1. InAl$_{2}$N$_{3}$ (No. 8): HSE calculated widest gap in the density of states around E$_{F}$ 3.279 eV, calculated HOMO-LUMO gap 3.279 eV
2. MgCd$_{5}$Se$_{3}$Te$_{3}$ (No. 156), S-on-Te substitution (S$_{Te}$) (next to 3 Cd and 1 Mg), 1 out of 9: HSE06@PBE calculated widest gap in the density of states around E$_{F}$ 1.006 eV, calculated HOMO-LUMO gap 1.006 eV
3. elpasolite Rb$_{2}$KGaF$_{6}$, Na-on-K substitution (Na$_{K}$), 1 out of 4: PBE0@PBE calculated widest gap in the density of states around E$_{F}$ 8.800 eV, calculated HOMO-LUMO gap 8.800 eV
4. disilver oxide (No. 134), ε$_{biaxial}$ = +1.5%, strain plane (001): PBE0 (remark: doubtful) calculated widest gap in the density of states around E$_{F}$ 1.769 eV, calculated HOMO-LUMO gap 1.769 eV [measured: Ag2O (Pn-3m): band gap 1.46 eV (p-type)]
5. GaAlO$_{3}$ (No. 155), neutral interstitial H (H$_{i}$), supercell of 40 atoms: r²SCAN calculated widest gap in the density of states around E$_{F}$ 4.805 eV, calculated HOMO-LUMO gap 0.000 eV [measured: GaAlO3 (alloy, R-3c): band gap 6.45 eV (film, XPS energy-loss onset)]
6. elemental selenium (No. 152): revPBE calculated widest gap in the density of states around E$_{F}$ 0.431 eV, calculated HOMO-LUMO gap 0.431 eV [measured: band gap 1.8 eV (grey (trigonal))]
7. SnGeO4 (Pmn21), neutral O vacancy (next to 2 Ge and 1 Sn), 24-atom cell: GGA-PBE calculated widest gap in the density of states around E$_{F}$ 0.717 eV, calculated HOMO-LUMO gap 0.717 eV
8. hieratite (KSF), neutral missing F atom (v$_{F}$), supercell of 36 atoms: HSEsol calculated widest gap in the density of states around E$_{F}$ 5.779 eV, calculated HOMO-LUMO gap 2.737 eV, net spin magnetic moment per cell 1 Bohr magnetons, largest local magnetic moment (spin contribution) 0.094 Bohr magnetons [measured: undoped K2SiF6 (Fm-3m): optical gap 9.6 eV (powder, 7.3 K, exciton peak in synchrotron VUV luminescence excitation spectrum)]
9. Zn$_{2}$Sn$_{3}$O$_{8}$ (No. 186): HSE06@PBE calculated widest gap in the density of states around E$_{F}$ 3.228 eV, calculated HOMO-LUMO gap 3.228 eV
10. Ga2ScN3 (P63mc): HSE06+D3(BJ) calculated widest gap in the density of states around E$_{F}$ 3.220 eV, calculated HOMO-LUMO gap 3.220 eV
11. InGa$_{3}$Se$_{3}$S (No. 156), Hg-on-In substitution (Hg$_{In}$), 1 out of 4: rev-vdW-DF2 calculated widest gap in the density of states around E$_{F}$ 0.441 eV, calculated HOMO-LUMO gap 0.000 eV
12. Be$_{5}$CdO$_{6}$ (No. 8), neutral missing O atom (v$_{O}$) (site 5 of 6), supercell of 36 atoms: TPSS calculated widest gap in the density of states around E$_{F}$ 2.859 eV, calculated HOMO-LUMO gap 2.859 eV
13. Hg5In2Te8 (I-4m2): r²SCAN calculated widest gap in the density of states around E$_{F}$ 0.448 eV, calculated HOMO-LUMO gap 0.448 eV [measured: Hg5In2Te8 (sphalerite superlattice): band gap 0.7 eV (298 K)]
14. Ta3NbO10 (Pm): GGA-PBEsol calculated widest gap in the density of states around E$_{F}$ 2.844 eV, calculated HOMO-LUMO gap 2.844 eV
15. LaN$_{3}$O$_{6}$ (No. 160), Hf-on-La substitution (Hf$_{La}$), 1 out of 5: DFT-LDA (remark: doubtful: the moment doesn't fit the electron count, so bands are partly filled on this k-mesh) calculated widest gap in the density of states around E$_{F}$ 1.923 eV, calculated HOMO-LUMO gap 0.000 eV
16. 2H-molybdenum(IV) selenide: HSE calculated widest gap in the density of states around E$_{F}$ 1.225 eV, calculated HOMO-LUMO gap 1.225 eV [measured: band gap 1.16 eV (2H, single crystal, 300 K, FTIR transmission)]
17. α-germanium(II) selenide (No. 62), neutral missing Ge atom (v$_{Ge}$), supercell of 32 atoms: DFT-LDA calculated widest gap in the density of states around E$_{F}$ 0.839 eV, calculated HOMO-LUMO gap 0.000 eV [measured: undoped GeSe (Pnma): band gap 1.0 eV (single crystal, optical absorption)]
18. BaSnHf2O6 (Pmm2): MS2 calculated widest gap in the density of states around E$_{F}$ 3.232 eV, calculated HOMO-LUMO gap 3.232 eV
19. Li$_{4}$Cl$_{3}$Br (No. 65), Te-on-Cl substitution (Te$_{Cl}$) (site 2 of 2), 1 out of 12: GGA-PBE calculated widest gap in the density of states around E$_{F}$ 3.736 eV, calculated HOMO-LUMO gap 0.275 eV
20. MgZn2O3 (I-4m2), under -2.4% of biaxial strain in the (001) plane: PBE0 calculated widest gap in the density of states around E$_{F}$ 3.874 eV, calculated HOMO-LUMO gap 3.874 eV [measured: MgZn2O3 (alloy, P63mc): band gap 3.99 eV (film, optical transmission)]
21. Ge4SSe2Te (R3m), neutral Ge vacancy (site 4 of 4), 32-atom cell: r²SCAN calculated widest gap in the density of states around E$_{F}$ 0.733 eV, calculated HOMO-LUMO gap 0.000 eV
22. bismuth oxyselenide (No. 139), neutral missing O atom (v$_{O}$), supercell of 25 atoms: HSE06@PBE calculated widest gap in the density of states around E$_{F}$ 1.048 eV, calculated HOMO-LUMO gap 1.048 eV
23. SnSi$_{4}$C$_{5}$ (No. 160): rev-vdW-DF2 calculated widest gap in the density of states around E$_{F}$ 0.922 eV, calculated HOMO-LUMO gap 0.922 eV
24. M'-type yttrium orthotantalate: rev-vdW-DF2 calculated widest gap in the density of states around E$_{F}$ 4.025 eV, calculated HOMO-LUMO gap 4.025 eV [measured: optical gap 5.1 eV (at an unstated temperature, from absorption and luminescence, on a powder)]
25. β-trisilicon tetranitride, neutral Si self-interstitial (Si$_{i}$), supercell of 28 atoms: HSE06@PBE calculated widest gap in the density of states around E$_{F}$ 2.116 eV, calculated HOMO-LUMO gap 1.881 eV [measured: undoped Si3N4 (amorphous): band gap 5.0 eV (stoichiometric)]
26. anatase-type tin(IV) oxide, As-on-O substitution (As$_{O}$), 1 out of 20: HSEsol (remark: doubtful) calculated widest gap in the density of states around E$_{F}$ 1.085 eV [measured: SnO2 (P42/mnm): band gap 3.5 eV (n-type electrode)]
27. tungsten(IV) sulfide, neutral missing W atom (v$_{W}$) in a sheet, supercell of 36 atoms: GFN1-xTB (tight binding) calculated widest gap in the density of states around E$_{F}$ 0.791 eV, calculated HOMO-LUMO gap 0.700 eV
28. B1 lead monotelluride, Sb-on-Te substitution (Sb$_{Te}$), 1 out of 16: GGA-PBEsol calculated widest gap in the density of states around E$_{F}$ 0.439 eV, calculated HOMO-LUMO gap 0.000 eV [measured: undoped PbTe (rock salt, Fm-3m): band gap 0.19 eV (4 K, earlier experiment)]
29. SiGe5N8 (R-3m), neutral N vacancy (next to 3 Ge and 1 Si), 28-atom cell: AM05 calculated widest gap in the density of states around E$_{F}$ 0.998 eV, calculated HOMO-LUMO gap 0.000 eV
30. 6H-SiC (P63mc), neutral C vacancy (site 1 of 3), 48-atom cell: PBE0@PBE calculated widest gap in the density of states around E$_{F}$ 1.427 eV, calculated HOMO-LUMO gap 1.066 eV [measured: undoped SiC (6-layer polytype, P63mc): band gap 3.02 eV (an indirect gap, less the exciton's binding energy, at 4.2 K, by photoluminescence)]
31. Mg$_{2}$SnSiO$_{6}$ (No. 146), Sb-on-Si substitution (Sb$_{Si}$), 1 out of 4: r2SCAN+D3(BJ) calculated widest gap in the density of states around E$_{F}$ 3.348 eV, calculated HOMO-LUMO gap 0.000 eV
32. B6P5As (Cm), Si substituting for P (site 4 of 5), 1 in 15: TPSS calculated widest gap in the density of states around E$_{F}$ 1.084 eV, calculated HOMO-LUMO gap 0.000 eV